First-principles data

formula, symmetry, case, method, remark, result, lab value
Ru2Rh3Ag3, Pmm2, -, DFT-r2SCAN, -, magnetization M 0.62 μB per atom, -
CaHfPb2O6, P4mm, -, DFT-r2SCAN, -, density 8.273 g/cm3; average nearest-neighbor distance ⟨dNN⟩ 2.147 Å; unit-cell edge length a 4.116 Å; unit-cell edge length c 8.638 Å, -
CaMgMo2N6, P1, -, DFT-PBEsol, doubtful: it relaxed to a cell whose proportions differ from the given one's by over 8%, direction-averaged hole mass mh (harmonic mean) 0.962 m_e, -
Pb3Hg2S3Te2, I-4m2, -, MS2, -, direction-averaged hole mass mh (harmonic mean) 0.995 m_e, -
AuCuPS4, I-4, -, DFT-PBEsol, -, density 4.812 g/cm3; average nearest-neighbor distance ⟨dNN⟩ 2.147 Å; unit-cell edge length a 5.784 Å; unit-cell edge length c 8.657 Å; ⟨d⟩ from the Au site to its 4 NNs 2.454 Å, -
In5GaSb5As, P3m1, "(0001) biaxial strain, ε∥ = +1.5%, ε⊥ = 0", PET-OMAD-S+D3(BJ) (machine-learned potential), -, E_strain 4.910 meV per atom; mean in-plane normal stress in the tension-positive convention 1.638 GPa, -
ZrGaAl2, P4/mmm, -, vdW-DF2, -, volume per atom 18.3 Å^3/atom, -
BeZnPb2As4, I-42m, -, DFT-HSE06, doubtful: it includes the strain energy of another functional's geometry, E_form -0.10 eV per atom, -
Ta2MoS5Se, Cm, -, DFT (LDA), -, "near-Fermi-level density of states (DOS, window half-width ≈ 0.2 eV) 0.617 states/eV per atom", -
Ag7Pb, Fm-3m, -, PET-OMat-S (machine-learned potential), -, Hill shear modulus 12.02 GPa; Young's modulus E in the Hill approximation 34.15 GPa; elastic constant C11 77.98 GPa; elastic constant C12 69.19 GPa; elastic constant C44 22.90 GPa; VRH Poisson's ratio 0.421, -
Cu2CdTiSeS3, P1, -, DFT (LDA), -, effective mass of electrons 0.73 m_e, -
Ti4Nb4Ta4CoCu3, P-43m, -, DFT-PBEsol, -, volume per atom 15.6 Å^3/atom, -
InN, -, shear strain of +1.5% between the [11-20] and [1-100] directions, DFT-r2SCAN, -, E_strain 0.621 meV per atom; σ_shear 0.848 GPa, -
BF2, P2_1/c, external pressure of 2 GPa, HSE06+D3, -, unit-cell edge length a 4.520 Å; lattice constant b 6.452 Å; unit-cell edge length c 5.949 Å; density 2.274 g/cm3; average nearest-neighbor distance ⟨dNN⟩ 1.322 Å; shortest B–neighbor distance in the first coordination shell 1.319 Å, "BF2 (P21/c): a = 4.826 Å (single crystal, single-crystal X-ray diffraction, on the paper's own axes); BF2 (monoclinic, P21/c) at ambient pressure: density = 1.92 g/cm³ (calculated from unit cell)"
AuHg2GaSe3S, Cm, -, PET-OMat-S (machine-learned potential), -, E_form -0.26 eV per atom, -
Cd2PbSe2Te, P3m1, -, DFT-r2SCAN, -, density 5.868 g/cm3; average nearest-neighbor distance ⟨dNN⟩ 2.766 Å; unit-cell edge length a 4.399 Å; unit-cell edge length c 12.12 Å; ⟨d⟩ from the Pb site to its 4 NNs 3.091 Å, -